Mg1 Pt1 (P4/mmm, No. 123)
functional: HSE06
volume: 15.5 Å³/atom

As1 Pd1 Sr1 (P63/mmc, No. 194)
functional: PET-OMAD-S (machine-learned potential)
volume: 23.1 Å³/atom

Al1 Au1 Nb1 (P63/mmc, No. 194)
functional: r²SCAN
volume: 16.7 Å³/atom

In1 Rb1 S4 Y2 (P-6m2, No. 187)
functional: rSCAN
volume: 26.4 Å³/atom

F3 N1 Sr3 (Pm-3m, No. 221)
functional: PBEsol
volume: 19.1 Å³/atom

In1 Pd5 Sb1 (P4/mmm, No. 123)
functional: WC
volume: 17.2 Å³/atom

Co3 Fe2 Ge1 (P-3m1, No. 164), -3% uniaxial strain parallel to [0001]
functional: PBEsol
volume: 11.0 Å³/atom

F6 Pd1 Tl2 (Fm-3m, No. 225), -2.25% uniaxial strain parallel to [110]
functional: LDA
volume: 15.3 Å³/atom

alpha-germanium telluride (R3m, No. 160), +0.5% uniaxial strain parallel to [1-100]
functional: LDA
volume: 26.1 Å³/atom
experimental value: unstrained GeTe (Fm-3m): volume = 27.16 Å³/atom (diffraction)

ZrWSe2Te2 (P-6m2)
functional: rVV10
remark: doubtful
volume: 25.3 Å³/atom

CaSb2O6 (C2/m)
functional: HSE06
volume: 14.0 Å³/atom
experimental value: CaSb2O6 (P-31m): volume = 13.27 Å³/atom (294 K, diffraction)

CsK2RbAu2P2 (Pm), +1% biaxial strain in the (001) plane
functional: r2SCAN+D3(BJ)
volume: 30.2 Å³/atom

Al4 Ge1 La2 Si1 Zn2 (Amm2, No. 38)
functional: r²SCAN
volume: 19.6 Å³/atom

platinum trifluoride (PtF3) (R-3c, No. 167)
functional: BLYP
volume: 14.7 Å³/atom

Ag1 Ga1 Pt2 (Fmmm, No. 69)
functional: r²SCAN
volume: 15.3 Å³/atom

C4 Hf1 Si1 Ti2 (P3m1, No. 156), -0.8% isotropic strain within the (0001) plane
functional: r²SCAN
volume: 12.9 Å³/atom